Simulation summary

| crystal | space group | system | method | remark | result | lab value |
|---|---|---|---|---|---|---|
| V₂WTiO₈ | Pm, no. 6 | lattice parameters set to Hf₂WTiO₈ values | GGA-PBEsol | - | net spin moment 0.3 Bohr magnetons per atom | - |
| LaLi2 | P6/mmm | - | GGA-PBE | - | bulk modulus K 21 GPa | - |
| In₃As₂Sb | P1, no. 1 | +2.25% biaxial strain parallel to (010) | PET-OMat-S+D3(BJ) (machine-learned potential) | - | volume per atom 32 A^3/atom | - |
| cadmium chloride | Pnnm, no. 58 | - | PET-OMAD-S (machine-learned potential) | - | volume per atom 24 A^3/atom | CdCl2 (R-3m): volume = 24.94 Å³/atom (diffraction) |
| TaPtNi₂Si₄ | Pm, no. 6 | - | GGA-PBEsol | - | mass density 9.033 g/cm³; mean nearest-neighbor separation 2.327 Å; a-axis length 5.076 Å; b lattice parameter 3.474 Å; c-axis lattice parameter 6.506 Å; β (conventional cell) 103.9 degrees | - |
| anticotunnite sodium sulfide | - | - | HSE06@PBE | - | theoretical direct band gap 3.217 eV | - |
| HfZr₂TiN₄ | Pmm2, no. 25 | uniaxial strain ∥ [100]: +1.5% | PW91 | - | mean density of states in a window of roughly ±0.2 eV centred on EF 0.377 states/eV per atom | - |
| silicon carbide | Imm2, no. 44 | - | DFT-LDA | doubtful | mean density of states in a window of roughly ±0.2 eV centred on EF 0.258 states/eV per atom | - |
| In₃P₂As | I4̄m2, no. 119 | - | PBE0 | - | theoretical bandgap energy 1.4 eV | - |
| HfZr₂SiO₈ | Pmm2, no. 25 | - | GGA-PBE | - | volume per atom 11 A^3/atom | - |
| Hf3N4 | I-43d | - | GGA-PBEsol | - | wavenumber of the lowest-lying optical phonon at the Brillouin zone centre (negative if imaginary) 60.72 cm^-1; average high-frequency dielectric constant 6.601; long-wavelength refractive index n∞ averaged over polarisation directions 2.569; birefringence Δn (ne − no) 0.000 | - |
| SnO | - | sheet | GGA-PBEsol | - | a-axis length 3.769 Å; mean nearest-neighbor separation 2.221 Å; z_max − z_min of the atomic positions 2.351 Å | - |
| delafossite copper indium oxide | - | - | r²SCAN | - | wavenumber of the lowest-lying optical phonon at the Brillouin zone centre (negative if imaginary) 127.5 cm^-1 | - |
| tin dioxide | P6₂22, no. 180 | - | PET-MAD-S 1.6+D3(BJ) (machine-learned potential) | without LO-TO splitting | top zone-centre optical mode 924 cm^-1 | SnO2 (rutile, P42/mnm): highest zone-centre phonon = 779.2 cm⁻¹ (powder, Raman) |
| TiNbO4 | I-4m2 | - | r²SCAN | - | net spin moment 0.1 Bohr magnetons per atom | - |
| BaSrIrO₄ | I4mm, no. 107 | - | MACE-MPA-0 (machine-learned potential) | - | wavenumber of the lowest-lying optical phonon at the Brillouin zone centre (negative if imaginary) 78.80 cm^-1 | - |
| Nb₃VSe₆ | P6₃22, no. 182 | uniaxial strain ∥ [11̄00]: +2.25% | PET-OMat-S (machine-learned potential) | - | volume per atom 21 A^3/atom | - |
| Li₂HfMoO₆ | R3̄, no. 148 | - | GGA-PBE | doubtful: it includes the strain energy of another functional's geometry | formation enthalpy -2.4 eV atom⁻¹ | - |
| LuAl₃C₃ | P6₃/mmc, no. 194 | lattice parameters set to ScAl₃C₃ values | GGA-PBEsol | - | mean density of states in a window of roughly ±0.4 eV centred on EF 0.045 states/eV per atom | - |
| Ti₁₂Cd₂TlSn | P6̄m2, no. 187 | lattice parameters set to Ti₁₂In₂TlSn values | r²SCAN | - | theoretical bandgap energy 0.0 eV | - |
| ScY2AlN4 | P-42m | - | SevenNet-l3i5+D3(BJ) (machine-learned potential) | without LO-TO splitting | top zone-centre optical mode 600 cm^-1 | - |
| Ga₂CS | R3m, no. 160 | - | MACE-MPA-0 (machine-learned potential) | - | bulk modulus K 75 GPa | - |
| Mg₂SnGeO₆ | Cm, no. 8 | -1.5% biaxial strain parallel to (100) | GGA-PBEsol | - | volume per atom 12 A^3/atom | - |
| strontium titanate | P4mm, no. 99 | lattice parameters set to BaTiO₃ values | GGA-PBEsol | - | theoretical direct band gap 2.430 eV | unstrained SrTiO3 (cubic perovskite, Pm-3m): smallest direct gap = 3.77 eV (single crystal, 300 K, spectroscopic ellipsometry) |